First-principles data

Calculations on NaAgS [No. 62] (at 8 GPa) with GLLB-SC yield a theoretical direct gap E$_{g}$,dir of 1.266 eV.
Calculations on Ti$_{2}$Fe$_{4}$SnC [No. 123] (at 10 GPa) with LDA yield a N(E$_{F}$) of 0.219 states/eV per atom.
With PET-MAD-S 1.6 (machine-learned potential), we obtain for Pb$_{2}$SnTiO$_{6}$ [No. 99] (uniaxial strain ∥ [110]: +2.4%) an average volume per atom of 13.4 Å³/atom.
Calculations on CoCu$_{4}$ [No. 2] with r²SCAN (remark: doubtful: it includes the strain energy of another functional's geometry) yield a ΔE$_{f}$ of 0.11 eV atom⁻¹.
With MACE-MPA-0 (machine-learned potential), we obtain for NiSi [No. 216] (at 12 GPa) an average volume per atom of 15.2 Å³/atom. Experimentally, NiSi (Pnma) at ambient pressure has a volume of 12.09 Å³/atom (diffraction).
With PBE+U, we obtain for RbNa2Ni2F7 [I4/mmm] a lattice constant a of 4.052 Å and a lattice constant c of 19.99 Å.
With PBEsol, we obtain for HfZrS$_{4}$ [No. 166] (at 6 GPa) an average volume per atom of 17.2 Å³/atom.
With PBE, we obtain for CdHg$_{5}$Te$_{6}$ [No. 5] ((001) biaxial strain, ε = +3%) an average volume per atom of 35.2 Å³/atom.
Calculations on TiTaC [Imma] (+2.25% biaxial strain in the (001) plane) with PBEsol yield a distance from Ti to its farthest first-shell neighbor of 2.142 Å and an ε$_{zz}$ (z normal to the (001) plane) of -4.002 %.
Calculations on Ba$_{4}$PbHf$_{5}$O$_{15}$ [No. 123] with WC (remark: doubtful: it includes the strain energy of another functional's geometry) yield a ΔE$_{f}$ of -3.24 eV atom⁻¹.
With PET-MAD-S 1.6 (machine-learned potential), we obtain for bcc Tl a shear modulus (VRH average) of 3.11 GPa, a Hill-averaged Young's modulus of 8.97 GPa, a C$_{11}$ of 29.31 GPa, a C$_{12}$ of 26.27 GPa and a C$_{44}$ of 4.99 GPa. Experiment gives it a C11 of 43 GPa (at 523 K, by inelastic neutron scattering), a C12 of 39 GPa (at 523 K, by inelastic neutron scattering) and a C44 of 12 GPa (at 523 K, by inelastic neutron scattering). Experiment gives Tl (P63/mmc) a shear modulus of 2.71 GPa and a Young's modulus of 8.3 GPa.
With PBE, we obtain for FeNiSi [Pnma] a lattice constant a of 5.489 Å, a b of 3.619 Å and a lattice constant c of 6.850 Å. Experimentally, FeNiSi (Pnma) has a = 5.007 Å (powder, Guinier X-ray diffraction, on the paper's own axes).
With vdW-DF-cx, we obtain for Ru2Ir [P-3m1] (remark: doubtful: it includes the strain energy of another functional's geometry) a ΔE$_{f}$ of 0.03 eV atom⁻¹.
With LDA, we obtain for CsTlCl$_{3}$ [No. 225] (uniaxial strain ∥ [110]: +1%) a theoretical E$_{g}$ of 0.87 eV. Experimentally, unstrained CsTlCl3 (perovskite) has an optical gap of 2.5 eV (approximate).
With RPBE, we obtain for LaAl4 [I4/mmm] an average volume per atom of 21.6 Å³/atom.
With CHGNet 0.3.0 (machine-learned potential), we obtain for C11b Cr2Al [I4/mmm] (+1% uniaxial strain along [110]) a strain energy of 0.501 meV/atom and a uniaxial stress σ (positive in tension) of 1.215 GPa.
Calculations on Hg$_{2}$Zn$_{4}$Se$_{3}$Te$_{3}$ [No. 156] with Stillinger-Weber (force field) (remark: without LO-TO splitting) yield a highest-frequency Γ mode without LO–TO splitting of 313 cm^-1.
Calculations on Sn$_{6}$O [No. 163] with GFN1-xTB (tight binding) yield a C$_{44}$ of 56.97 GPa.
Calculations on YSc$_{2}$InN$_{4}$ [No. 99] (at 7.5 GPa) with revPBE yield an average volume per atom of 12.4 Å³/atom.
With PBEsol, we obtain for LiMgAs [No. 129] a ΔE$_{f}$ of -0.68 eV atom⁻¹.
Calculations on a sheet of ZrSn3S8 (-1.2% biaxial strain in its plane) with PBEsol yield a CBM effective mass of 0.33 m0.
Calculations on Ag$_{3}$IBr$_{2}$ [No. 164] with r²SCAN yield an average volume per atom of 25.7 Å³/atom.
With rigid-ion Morse (force field), we obtain for Ba$_{2}$ZrTiO$_{6}$ [No. 123] (uniaxial strain ∥ [001]: +2%) an average volume per atom of 14.0 Å³/atom.
Calculations on AlInN$_{2}$ [No. 65] with PBE (remark: doubtful: it includes the strain energy of another functional's geometry) yield a ΔE$_{f}$ of -0.41 eV atom⁻¹.
Calculations on TiVO$_{4}$ [No. 65] with MACE-MPA-0 (machine-learned potential) yield an average volume per atom of 10.6 Å³/atom.
With TPSS, we obtain for rock-salt HfN [Fm-3m] (at 4.5 GPa) an average volume per atom of 11.4 Å³/atom. When HfN (Fm-3m) at ambient pressure is measured, the volume is 11.53 Å³/atom (diffraction).
Calculations on CdSnO$_{2}$ [No. 129] (at 6 GPa) with r²SCAN yield an average volume per atom of 18.3 Å³/atom.
With PBE, we obtain for InScSe$_{3}$ [No. 194] (remark: without LO-TO splitting) a highest-frequency Γ mode without LO–TO splitting of 296 cm^-1.
Calculations on IrCu [No. 65] with LDA (remark: doubtful: it includes the strain energy of another functional's geometry) yield a ΔE$_{f}$ of 0.26 eV atom⁻¹.
With PBEsol, we obtain for SnSi$_{2}$Ge$_{3}$ [No. 44] (uniaxial strain ∥ [010]: -3%) a strain energy of 8.644 meV/atom and a uniaxial stress σ (positive in tension) of -3.923 GPa.
With AM05, we obtain for rock-salt InN a K$_{0}$ of 178 GPa. As measured, it has a bulk modulus of 163 GPa (rock-salt, high-pressure phase, zero-pressure value, energy-dispersive XRD).
With PBE+U, we obtain for Rb$_{4}$Fe$_{3}$O$_{6}$ [No. 12] a net magnetic moment μ of 0.00 Bohr magnetons per atom.